Simulation summary

With DFT (r2SCAN), we obtain for Na6BaO4 in P4_2/nmc, #137 a volume of 16.4 Å³/atom.

With DFT (r2SCAN), we obtain for Y3Cu2Ga7 in Cmmm, #65 a volume of 18.6 Å³/atom.

Calculations on Rb3Sr2PaTe6 in C2/m, #12 with r²SCAN+rVV10 yield a volume of 39.9 Å³/atom.

Calculations on Hf2NiPt9 in P4/mmm, #123 with DFT (r2SCAN) yield a volume of 15.6 Å³/atom.

With DFT (r2SCAN), we obtain for YNiSn3 in I4mm, #107 a volume of 23.3 Å³/atom.

With DFT (r2SCAN), we obtain for RbTa3O6(TeO3)2 in Pbcm, #57 a volume of 14.5 Å³/atom.

With r²SCAN+rVV10, we obtain for Rb3PmAc2Se6 in C2/m, #12 a volume of 34.5 Å³/atom.

With DFT (r2SCAN), we obtain for Pt3CuGa in C2/c a volume of 14.3 Å³/atom.

Calculations on Sr3Ni4Cu2P6 in Immm, #71 with DFT (r2SCAN) yield a volume of 16.6 Å³/atom.

With DFT (r2SCAN), we obtain for Sc2HfRh5Si2 in P4/mbm, #127 a volume of 15.6 Å³/atom.

With r²SCAN+rVV10, we obtain for InAsSe3 in C2/m, #12 a volume of 29.3 Å³/atom.

With DFT (r2SCAN), we obtain for HoAuSn in F-43m, #216 a volume of 24.6 Å³/atom. In experiments on it, the volume is 24.22 Å³/atom (diffraction).

Calculations on lanthanum manganese oxide in P6_3/mmc, #194 with r²SCAN+U yield a volume of 14.3 Å³/atom. In the lab, LaMnO3 (Pnma) shows a volume of 12.12 Å³/atom (diffraction).

With r²SCAN+rVV10, we obtain for Y6Te3SeS2 in C2/m a volume of 25.3 Å³/atom.

With r²SCAN+U, we obtain for BaCoRhO6 in P1 a volume of 14.1 Å³/atom.

With DFT (r2SCAN), we obtain for Hf2VB6 in P6/mmm, #191 a volume of 9.3 Å³/atom.

With DFT (r2SCAN), we obtain for Ce3ThPu2P6 in C2/m a volume of 25.4 Å³/atom.

Calculations on La3AgO in Cmcm, #63 with r²SCAN+rVV10 yield a volume of 25.3 Å³/atom.

With DFT (r2SCAN), we obtain for LiScMgPt in F-43m, #216 a volume of 17.1 Å³/atom.

Calculations on RbCoFeF6 in P-1, #2 with r²SCAN+U yield a volume of 15.6 Å³/atom.

Calculations on technetium(IV) bromide in P2/c, #13 with r²SCAN+rVV10 yield a volume of 28.8 Å³/atom. Experiment gives TcBr4 (Pbca) a volume of 28.38 Å³/atom (157 K, diffraction).

With r²SCAN+rVV10, we obtain for Sr3Bi2F in Pnma, #62 a volume of 32.5 Å³/atom.

Calculations on Hf3Ru2 in P4/mmm, #123 with DFT (r2SCAN) yield a volume of 17.9 Å³/atom.

Calculations on C10H12N4O5S2Zn in C2/c, #15 with r²SCAN+rVV10 yield a volume of 10.2 Å³/atom.

Calculations on Gd2ThP3 in Immm, #71 with DFT (r2SCAN) yield a volume of 24.2 Å³/atom.

Calculations on Sc4SiSe3 in P2/c, #13 with DFT (r2SCAN) yield a volume of 20.5 Å³/atom.

Calculations on YSF in Pnma with DFT (r2SCAN) yield a volume of 20.5 Å³/atom. Experimentally, YSF (P63/mmc) has a volume of 19.75 Å³/atom (diffraction).

With r²SCAN+U+rVV10, we obtain for In2VBr5 in Fmm2, #42 a volume of 34.6 Å³/atom.

Calculations on C14H8Cu2N14 in P2_1/c, #14 with r²SCAN+rVV10 yield a volume of 12.3 Å³/atom.

Calculations on TaNi4Al5 in P4/mmm, #123 with DFT (r2SCAN) yield a volume of 12.7 Å³/atom.

Calculations on Rb4KCe3Se8 in R-3m, #166 with r²SCAN+rVV10 yield a volume of 32.6 Å³/atom.

With DFT (r2SCAN), we obtain for YPdIn in P-62m a volume of 21.8 Å³/atom.